wurtzite InAs (P63mc), -1.5% biaxial strain in the (0001) plane by GGA-PBE → a-axis length 4.291 angstrom, c-axis length 7.214 angstrom, theoretical density 5.477 g/cc, mean NN distance 2.647 angstrom, minimum first-shell coordination distance d_min of In 2.647 angstrom, maximum distance from In to its first-shell neighbors 2.674 angstrom; vs measured: unstrained InAs (F-43m): density 5.7 g/cm³; unstrained InAs (wurtzite, P63mc): a = 4.274 Å
PtCuAl (F4̄3m) by WC → electronic density of states near the Fermi level (within about 0.2 eV) 0.396 states/eV per atom, ⟨vF⟩ 9.175 10⁵ m/s
ordered In₀.₅Al₀.₅P₀.₅As₀.₅ (R3m) by GW (G0W0@PBE) → computed minimum vertical band gap 1.300 eV
B2 NiAl (Pm-3m) by GGA-PBEsol → elastic stiffness constant C44 128.0 GPa, Poisson's ratio (Hill) 0.302, isotropic aggregate VP 6.774 km/s, transverse acoustic velocity vT in polycrystalline form 3.609 km/s, Debye temperature derived from elastic moduli 528.2 K; vs measured: C44 116.8 GPa (single crystal), Poisson's ratio 0.313 (298 K)
HfZrSn2Te8, sheet by GGA-PBEsol → electronic density of states near the Fermi level (within about 0.2 eV) 0.384 states/eV per atom
HfZrAs2P2 (Pm), +1.2% uniaxial strain along [100] by GGA-PBE → electronic density of states near the Fermi level (within about 0.4 eV) 0.166 states/eV per atom, E_strain 1.343 meV atom⁻¹, applied uniaxial stress (σ > 0 for tension) 2.071 GPa
L21 AuCuZn₂ by GGA-PBEsol → atomic volume 14.0 Å3/atom; vs measured: volume 14.38 Å³/atom (diffraction)
IrCo₃ (Cmmm), biaxially strained by +3% in the (001) plane by SevenNet-l3i5 (machine-learned potential) → E_strain 29.23 meV atom⁻¹, half-trace of the in-plane stress tensor (compression negative) 12.36 GPa